DFT results

PBEsol run on alpha-silicon nitride, (112̄0) in-plane biaxial strain of -1.5% finished: lattice constant a = 7.707 Å, lattice constant c = 5.550 Å, density = 3.223 g/cm³, mean distance to the nearest neighbour = 1.720 Å, shortest distance from Si to its first shell of neighbours = 1.709 Å, longest distance from Si to its first shell of neighbours = 1.746 Å; vs experimental value: unstrained Si3N4 (α, P31c): a = 7.75, c = 5.618 Å, density = 3.184 g/cm³ (theoretical density from lattice constants)
r2SCAN+rVV10 run on YPbPI₂ (P6̄m2, #187) finished: lattice constant a = 4.509 Å, lattice constant c = 12.19 Å, density = 4.496 g/cm³, mean distance to the nearest neighbour = 3.020 Å
LDA run on B₄Ge (R3̄m, #166) finished: lattice constant a = 6.230 Å, lattice constant c = 12.50 Å, density = 4.120 g/cm³, mean distance to the nearest neighbour = 1.841 Å
r2SCAN run on Zn4GeSi3N8 (P-4) finished: lattice constant a = 4.472 Å, lattice constant c = 8.413 Å, density = 5.236 g/cm³, mean distance to the nearest neighbour = 1.827 Å, shortest distance from N to its first shell of neighbours = 1.748 Å, longest distance from N to its first shell of neighbours = 2.040 Å
PBEsol run on MgGa₂S₂Se₂ (C2, #5), (001) in-plane biaxial strain of +0.75% finished: lattice constant a = 7.891 Å, lattice constant b = 10.48 Å, lattice constant c = 5.524 Å, density = 3.894 g/cm³, mean distance to the nearest neighbour = 2.353 Å, shortest distance from Ga to its first shell of neighbours = 2.297 Å
PBE+D3(BJ) run on HfSnS₄ (C2/m, #12) finished: lattice constant a = 13.12 Å, lattice constant b = 3.624 Å, lattice constant c = 6.358 Å, density = 5.284 g/cm³, mean distance to the nearest neighbour = 2.549 Å, β of the conventional cell = 117.8 °
PBEsol run on MgNiTe4 (P21/c) finished: lattice constant a = 6.670 Å, lattice constant b = 6.656 Å, lattice constant c = 6.690 Å, density = 6.635 g/cm³, mean distance to the nearest neighbour = 2.630 Å, β of the conventional cell = 90.67 °
r2SCAN run on TaNbAsP (Pmm2), -0.75% biaxial strain in the (001) plane finished: lattice constant a = 3.359 Å, lattice constant b = 3.369 Å, lattice constant c = 11.68 Å, density = 9.544 g/cm³, mean distance to the nearest neighbour = 2.555 Å, shortest distance from As to its first shell of neighbours = 2.588 Å
PBEsol run on CoAl (cobalt aluminide) (R3̄m, #166), (0001) in-plane biaxial strain of -1% finished: lattice constant a = 2.655 Å, lattice constant c = 11.56 Å, density = 6.061 g/cm³, mean distance to the nearest neighbour = 2.463 Å, shortest distance from Al to its first shell of neighbours = 2.463 Å, longest distance from Al to its first shell of neighbours = 2.655 Å; vs experimental value: unstrained CoAl (B2, Pm-3m): density = 6.14 g/cm³ (from lattice parameters)
PBE run on Mg2Zn2TeSe3 (Fmm2) finished: lattice constant a = 8.435 Å, lattice constant b = 8.474 Å, lattice constant c = 12.00 Å, density = 4.212 g/cm³, mean distance to the nearest neighbour = 2.549 Å, shortest distance from Zn to its first shell of neighbours = 2.500 Å
PBEsol run on MgNi₂P (Pnma, #62) finished: lattice constant a = 6.382 Å, lattice constant b = 6.279 Å, lattice constant c = 4.970 Å, density = 5.758 g/cm³, mean distance to the nearest neighbour = 2.319 Å; vs experimental value: a = 6.477, b = 6.364, c = 5.001 Å (Guinier X-ray powder diffraction, on the paper's own axes)
PBE+D3(BJ) run on Ga₄Te₃S (P3m1, #156), (0001) in-plane biaxial strain of -3% finished: lattice constant a = 3.855 Å, lattice constant c = 16.53 Å, density = 5.414 g/cm³, mean distance to the nearest neighbour = 2.501 Å, shortest distance from Te to its first shell of neighbours = 2.618 Å, longest distance from Te to its first shell of neighbours = 2.624 Å
PBE run on SrPbZrTiO₆ (Pmm2, #25), uniaxial strain ∥ [001]: +3% finished: lattice constant a = 5.642 Å, lattice constant b = 5.665 Å, lattice constant c = 4.417 Å, density = 6.233 g/cm³, mean distance to the nearest neighbour = 2.058 Å, shortest distance from Zr to its first shell of neighbours = 1.994 Å
r2SCAN run on BiTiO₃ (Pm3̄m, #221) finished: lattice constant a = 3.943 Å, density = 8.259 g/cm³, mean distance to the nearest neighbour = 2.135 Å, shortest distance from Bi to its first shell of neighbours = 2.788 Å, longest distance from Bi to its first shell of neighbours = 2.788 Å
PBEsol run on TiWTaC3 (P3m1), -1% biaxial strain in the (0001) plane finished: lattice constant a = 3.054 Å, lattice constant c = 7.613 Å, density = 12.11 g/cm³, mean distance to the nearest neighbour = 2.164 Å, shortest distance from Ta to its first shell of neighbours = 2.187 Å, longest distance from Ta to its first shell of neighbours = 2.202 Å
PBE run on Ga₇P₆As (Imm2, #44), uniaxial strain ∥ [100]: -1% finished: lattice constant a = 3.879 Å, lattice constant b = 27.42 Å, lattice constant c = 5.556 Å, density = 4.208 g/cm³, mean distance to the nearest neighbour = 2.386 Å, shortest distance from Ga to its first shell of neighbours = 2.378 Å